Computed values

* TaWAl10 (P312), -1.2% uniaxial strain along [11-20]: EAM (force field) energy relative to the unstrained cell 0.486 meV/atom, uniaxial stress, positive in tension -0.817 GPa
* Ti2Mo3Ni (Cm, No. 8), 3 GPa: DFT-PBE longest distance from Mo to its first shell of neighbours 3.031 Å, change in volume -1.570 %
* LiSbO2 (P3m1, No. 156), 1 GPa: PBE+D3(BJ) (remark: doubtful) mean electron mass 1.71 m_e
* Ti4InAlO2 (P-6m2), +1.6% biaxial strain in the (10-10) plane: DFT (r2SCAN) density of states within about 0.2 eV of the Fermi level 0.643 states/eV per atom
* ordered ZnS0.2Se0.8 (I-4m2, No. 119): DFT-PBEsol mean electron mass 0.11 m_e
* HfSiO4 (F-43m), on the lattice of TiSiO4: DFT (LDA) calculated band gap 4.83 eV; vs experiment: unstrained HfSiO4 (amorphous): band gap 6.0 eV
* NiAuMg2 (P4/mmm, No. 123), (110) in-plane biaxial strain of -1%: optB86b-vdW density of states within about 0.2 eV of the Fermi level 0.445 states/eV per atom, mean Fermi velocity 6.824 10⁵ m/s
* ordered HgS0.5Se0.5 (P3m1, No. 156): DFT-PBE (remark: doubtful) elastic constant C44 12.41 GPa, Poisson's ratio (Hill average) 0.363, longitudinal speed of sound in a polycrystal 2.948 km/s, transverse speed of sound in a polycrystal 1.365 km/s, elastic Debye temperature 149.2 K
* cubic WO3, biaxially strained by +2.4% in the (001) plane, cell otherwise fixed: DFT (r2SCAN) (remark: without LO-TO splitting) top optical phonon 565 cm-1
* ordered AlSe0.5S0.5, two-dimensional crystal: DFT-PBEsol lowest optical phonon at the zone centre (negative if imaginary) 68.94 cm⁻¹
* Tl2SiBrI5 (I4mm), on the lattice of Cs2SiBrI5: DFT-PBEsol mean distance to the nearest neighbour 2.788 Å, mean distance from the Tl site to its 12 nearest neighbours 4.001 Å
* Cd3S2Se (P3m1, No. 156), (10-10) in-plane biaxial strain of -1%: DFT-PBEsol hole mass (harmonic mean over directions) 0.275 m_e, energy relative to the unstrained cell 1.376 meV/atom, mean in-plane stress, positive in tension -0.773 GPa
* PtCoB2 (I-4m2), +1.5% biaxial strain in the (001) plane: DFT-PBE density of states within about 0.2 eV of the Fermi level 0.268 states/eV per atom, energy relative to the unstrained cell 3.335 meV/atom, mean in-plane stress, positive in tension 4.105 GPa
* ordered Sn0.125Si0.875C (R3m, No. 160), +2.4% shear, axes [0001] and [1-100]: revTPSS hole mass (harmonic mean over directions) 0.595 m_e
* Cd5S2SeTe2 (R3m), -1.5% uniaxial strain along [0001]: Stillinger-Weber (force field) volume 28.6 Å³/atom
* In2AlGaAs4 (Pm, No. 6), (010) in-plane biaxial strain of +2.25%: DFT-PBE volume 27.3 Å³/atom
* CuCl2 (P-3m1, No. 164): r2SCAN+D3(BJ) density of states within about 0.2 eV of the Fermi level 1.198 states/eV per atom, mean Fermi velocity 1.268 10⁵ m/s, spin polarisation near the Fermi level -100 %, largest spin moment on one atom 0.543 μB; vs experiment: CuCl2 (monoclinic layered, C2/m): ordered moment 0.5 μB (for Cu, 2 K, neutron powder diffraction)
* ordered W0.5Mo0.5Te2, two-dimensional crystal: DFT-PBE lattice constant a 3.548 Å, lattice constant b 6.146 Å, mean distance to the nearest neighbour 2.731 Å, height between the outermost atoms 3.619 Å, shortest distance from Mo to its first shell of neighbours 2.730 Å, longest distance from Mo to its first shell of neighbours 2.732 Å
* cubic CsPbBr3 (Pm-3m, No. 221), uniaxially strained by -1.5% along [110]: PET-OMAD-S (machine-learned potential) energy relative to the unstrained cell 0.270 meV/atom, uniaxial stress, positive in tension -0.149 GPa
* TiVC2 (Imma, No. 74): DFT-PBEsol (remark: doubtful: it includes the strain energy of another functional's geometry) energy relative to the R-3m order 12.71 meV/atom
* GaAlPSb (P3m1, No. 156): PBE+D3 bulk modulus 63 GPa
* GaB12C2 (R-3m, No. 166), uniaxially strained by -1.2% along [0001]: DFT-PBEsol mean transverse strain 0.106 %
* NiTiO3 (R3c): PBE+U net moment 0.00 μB/atom; vs experiment: NiTiO3 (R-3): saturation moment per atom 0.446 μB (in a saturating field, 1.5 K, pulsed-field magnetisation)
* ordered Hf0.75Ti0.25O2 (P2/m, No. 10), 6 GPa: PET-MAD-S 1.6 (machine-learned potential) volume 11.7 Å³/atom
* rhombohedral LaAlO3 (R-3c, No. 167), uniaxially strained by +1% along [0001]: vdW-DF volume 11.6 Å³/atom; vs experiment: unstrained LaAlO3 (R-3c): volume 10.85 Å³/atom (diffraction)
* Be5Zr (P6/mmm): DFT-PBEsol density 3.685 g/cm³, mean distance to the nearest neighbour 2.240 Å, lattice constant a 4.538 Å, lattice constant c 3.444 Å, mean distance from the Zr site to its 18 nearest neighbours 2.772 Å; vs experiment: density 3.598 g/cm³ (X-ray density), a = 4.564, c = 3.485 Å (CaCu5 type)
* KInTe2 (I4/mcm, No. 140): DFT-PBE hole mass (harmonic mean over directions) 0.652 m_e
* BaSrZr2O6 (Amm2, No. 38), (001) in-plane biaxial strain of +1.2%: DFT-PBEsol energy relative to the unstrained cell 3.595 meV/atom, mean in-plane stress, positive in tension 3.513 GPa
* CuV2O6 (C2/m, No. 12): CHGNet 0.3.0 (machine-learned potential) volume 12.7 Å³/atom
* PbSi5Ge6 (P3m1, No. 156): DFT (r2SCAN) density of states within about 0.4 eV of the Fermi level 0.117 states/eV per atom
* Hf3ZrO8 (Amm2), +1.5% biaxial strain in the (010) plane, other dimensions held: DFT-PBEsol mean distance to the nearest neighbour 2.061 Å, shortest distance from Hf to its first shell of neighbours 2.053 Å, longest distance from Hf to its first shell of neighbours 2.068 Å
* ScAsSe2Te, two-dimensional crystal: DFT-PBEsol calculated smallest direct gap 0.275 eV